Computed values

compound & symmetry & system & functional & cell volume per atom [Å^3/atom] & experiment \\
\hline
PdZr2 & I4/mcm & - & HSE06 hybrid DFT & 20 & PdZr2 (I4/mmm): volume 19.87 Å³/atom (diffraction) \\
Ni6SiSb & P4/mmm & - & optB86b-vdW & 12 & - \\
Mg4HgSTe4 & R3m & - & HSE06 hybrid DFT & 32 & - \\
LaScGa2 & P4/mmm & +0.5% uniaxial strain along [001] & mBEEF & 22 & - \\
CsLiZnO2 & I-4m2 & - & r2SCAN meta-GGA & 15 & - \\
BaCd2O3 & P-3m1 & - & DFT-LDA & 15 & - \\
Al2BP3 & P3m1 & at 1.5 GPa & DFT (PBEsol) & 17 & - \\
TiPdAu & I4mm & -1.5% biaxial strain in the (110) plane & PET-OMAD-S (machine-learned potential) & 15 & - \\